Calculated properties

With WC, we obtain for NaBi3 [Pm-3m] a mean atomic volume of 30.0 A^3/atom.

Calculations on trigonal MnFePt [P3m1] with PET-OMat-S (machine-learned potential) yield a mean atomic volume of 14.0 A^3/atom.

Calculations on monoclinic Nb₂Br₅Cl₃ [Cm] with PET-OMat-S+D3(BJ) (machine-learned potential) yield a mean atomic volume of 27.7 A^3/atom.

With PET-OMat-S (machine-learned potential), we obtain for trigonal GeSiC [P3m1] a mean atomic volume of 14.1 A^3/atom.

With rigid-ion Morse (force field), we obtain for monoclinic Al₄GeO₈ [C2/m] a mean atomic volume of 9.6 A^3/atom.

With r²SCAN+rVV10, we obtain for monoclinic Ge₄SSe₃ [Pm] a mean atomic volume of 23.1 A^3/atom.

Calculations on trigonal InGaN₂ [P3m1] with MACE-MPA-0 (machine-learned potential) yield a mean atomic volume of 13.8 A^3/atom.

With SevenNet-0+D3(BJ) (machine-learned potential), we obtain for MgSnP2 [I-42d] a mean atomic volume of 24.6 A^3/atom.

Calculations on BaGa4Sn [P3m1] with SevenNet-0 (machine-learned potential) yield a mean atomic volume of 25.0 A^3/atom.

With DFT-PBE, we obtain for β-Y₂Si₂O₇ a mean atomic volume of 13.3 A^3/atom. Experimentally, Y2Si2O7 (C2/m) has a volume of 12.92 Å³/atom (280 K, diffraction).

Calculations on PdSn4 [Ccce] with DFT-PBE yield a mean atomic volume of 24.8 A^3/atom. In experiments on it, the volume is 23.55 Å³/atom (diffraction).

Calculations on rhombohedral FePt [R3̄m] with SevenNet-l3i5 (machine-learned potential) yield a mean atomic volume of 14.3 A^3/atom. In the lab, FePt (P4/mmm) shows a volume of 13.70 Å³/atom (diffraction).

Calculations on orthorhombic TiNbO₄ [Cmmm] with DFT-PBE yield a mean atomic volume of 11.4 A^3/atom.

Calculations on tetragonal SnSiGe₂ [I4̄2d] with DFT-PBE yield a mean atomic volume of 25.6 A^3/atom.

With DFT (LDA), we obtain for BaCaHf2O6 [I-42m] a mean atomic volume of 13.2 A^3/atom.

With GFN1-xTB (tight binding), we obtain for NbTiS4 [Pmn21] (remark: doubtful: it relaxed to a cell whose proportions differ from the given one's by over 8%) a mean atomic volume of 16.5 A^3/atom.

With DFT-r2SCAN, we obtain for hexagonal TaNbCr₄ [P6₃mc] a mean atomic volume of 13.7 A^3/atom.

Calculations on K4ZnAsP [R3m] with rev-vdW-DF2 yield a mean atomic volume of 35.1 A^3/atom.

With DFT-r2SCAN, we obtain for orthorhombic SnSi₂Ge₃ [Pmn2₁] a mean atomic volume of 23.6 A^3/atom.

Calculations on monoclinic RuPtGeSi [P2₁] with DFT-PBE yield a mean atomic volume of 14.4 A^3/atom.

With DFT-PBEsol, we obtain for B8As3PSb4 [I-4m2] a mean atomic volume of 15.4 A^3/atom.

With DFT-PBE, we obtain for tetragonal In₂PN [P4̄m2] a mean atomic volume of 20.8 A^3/atom.

With DFT-PBEsol, we obtain for tetragonal YPaO₄ [I4₁/amd] a mean atomic volume of 12.6 A^3/atom.

Calculations on rhombohedral ZnHfO₃ [R3c] with DFT-PBEsol yield a mean atomic volume of 11.4 A^3/atom.